Calculated properties

crystal  space group  case  functional  remark  result  lab value
strontium stannate  Imma  Rh_Sn, 12.5% Rh  MS1  -  calculated widest gap near the Fermi level 1.323 eV; calculated gap between filled and empty levels 0.521 eV  undoped SrSnO3 (Pnma): band gap 4.0 eV (approximate value)
La2CrFeB8  Amm2  -  DFT (PBEsol)  -  net magnetic moment 0.15 μB per atom  -
Ti₃Se₄  P6₃/m  N_Se (6-fold site), 12.5% N  r2SCAN+SOC  -  density of states within about 0.4 eV of the Fermi level 0.619 states/eV per atom  -
In₂Sb₂Se₃Te₃  P1  -  DFT-LDA  -  density of states within about 0.2 eV of the Fermi level 0.280 states/eV per atom  -
W₅AlN₆  P3m1  V_W (q = 0) (site 1 of 5), 48-atom cell, from the pure elements  PET-MAD-S 1.6 (machine-learned potential)  -  formation energy 1.11 eV  -
SrN6  Fddd  -  r2SCAN meta-GGA  -  lattice constant a 6.108 Å; lattice constant b 11.57 Å; lattice constant c 11.81 Å  a = 6.12, b = 11.546, c = 11.826 Å (single crystal, single-crystal X-ray diffraction, on the paper's own axes)
D022 MoNi₃  I4/mmm  V_Mo (q = 0), 36-atom cell, Mo-rich  r2SCAN meta-GGA  -  formation energy 1.54 eV  -
C15 TiCo2  Fd-3m  Hf substituting for Ti, 1 in 8  r2SCAN+rVV10  -  density of states within about 0.4 eV of the Fermi level 1.299 states/eV per atom  -
TiTaO₄  P2₁/c  -  HSE06 hybrid DFT  doubtful: it includes the strain energy of another functional's geometry  formation energy -3.05 eV per atom  -
TiTaNbMo6  Fmm2  (010) surface, 13.3 Å film  HSE06 hybrid DFT  -  work function 4.65 eV  -
Ti5Sb3  I4/mcm  (101) surface, 12.0 Å film  DFT (PBEsol)  -  work function 4.07 eV  -
A15 iron  -  -  r2SCAN meta-GGA  -  volume 12.0 Å³ per atom  Fe (Im-3m): volume 11.78 Å³/atom (298 K, diffraction)
B₄P₂AsSb  Cm  (010) surface plane, 6.7 Å film  r2SCAN meta-GGA  -  ionization potential 5.55 eV  -
ScTi₃  Pmmn  (001) surface plane, 5.2 Å film  DFT (PBEsol)  -  calculated band gap 0.00 eV  -
scandium bromide  R3̄  ultrathin sheet, 3 layers  DFT-LDA  -  electron affinity 4.63 eV  -
TiMoWO₉  P4mm  -  DFT (PBEsol)  -  spin polarisation near the Fermi level -43.60 %; largest spin moment on one atom 0.589 μB  -
CaNiSb₂  P4/nmm  (100) surface plane, 6.5 Å film  HISS  -  calculated band gap 0.00 eV  -
MnFe  R3̄m  -  DFT (PBEsol)  -  volume 10.6 Å³ per atom  -
SnAgAuInBi  P3m1  -  DFT (PBEsol)  -  volume 27.7 Å³ per atom  -
Ti₁₀PdSb₅  C2  V_Sb (q = 0) (next to 10 Ti), 32-atom cell, from the pure elements  HSE06 hybrid DFT  doubtful: it includes the strain energy of another functional's geometry  formation energy 4.57 eV  -
Hg₆ZnSe₃Te₄  Cm  Seᵢ (q = 0), 42-atom cell, from the pure elements  DFT (PBEsol)  -  formation energy 0.94 eV  -
Sc2Zn  I4/mmm  (100) surface, 4.9 Å film  HSE06 hybrid DFT  doubtful: it includes the strain energy of another functional's geometry  surface energy 1.38 J/m²  -
Pt₇Cu₅  C2/m  (010) surface plane, 12.1 Å film  r2SCAN meta-GGA  -  mean distance to the nearest neighbour 2.608 Å; distance between the film's outermost nuclei 10.68 Å; shortest distance between two atoms 2.508 Å  -
MgYPt₄Al₂  -  (112̄0)-cut slab, about 9 Å thick (on the ordered crystal's own axes), with Cd for the outermost Mg  HSE06 hybrid DFT  -  calculated band gap 0.00 eV  -